First-principles data

Crystal; Space group; System; Theory; Remark; Result; lab value
Au3Cu7Ga4; P-1; neutral Ga vacancy (next to 4 Au and 6 Cu), 28-atom cell, from the pure elements; vdW-DF-cx; doubtful: it includes the strain energy of another functional's geometry; formation energy 1.40 eV; -
Al5Fe4Ir; P4/mmm; (110) surface plane, 8.2 Å film; HSE06; doubtful; work function 4.65 eV; -
NbO8Ti2W; Cmm2; neutral O monovacancy (site 1 of 4), 24-atom cell; r2SCAN+rVV10; -; density of states within about 0.4 eV of the Fermi level 0.337 states/eV per atom; -
Cu4GeSe8SnZn2; C2; -; MACE-MPA-0 (machine-learned potential); -; "shear modulus (Hill average) 22.47 GPa; Young's modulus (Hill average) 59.41 GPa; highest zone-centre vibration of the computed cell 224.4 cm⁻¹; energy of mixing from Cu2ZnSnSe4 and Cu2ZnGeSe4 in the I-4 structure 3.719 meV/atom; Poisson's ratio (Hill average) 0.322; longitudinal speed of sound in a polycrystal 3.987 km/s"; -
Hf3Zn2In; P4/mmm; -; vdW-DF2; -; volume 20.6 Å³/atom; -
ClEu2H3; P-3m1; Br substitutional on Cl, 1 in 4; PBEsol; -; "lattice constant a 3.948 Å; lattice constant c 6.644 Å; mean distance from the doped site to its 14 nearest neighbours 3.176 Å; change in volume per atom 1.899 %"; -
stillwellite-type BO5PSr; P3221; -; HSE06; -; volume 11.7 Å³/atom; volume = 11.54 Å³/atom (diffraction)
PS4Sc; -; Sn substitutional on Sc in a sheet, 1 in 6; LDA; doubtful: it includes the strain energy of another functional's geometry; substitution energy 4.85 eV; -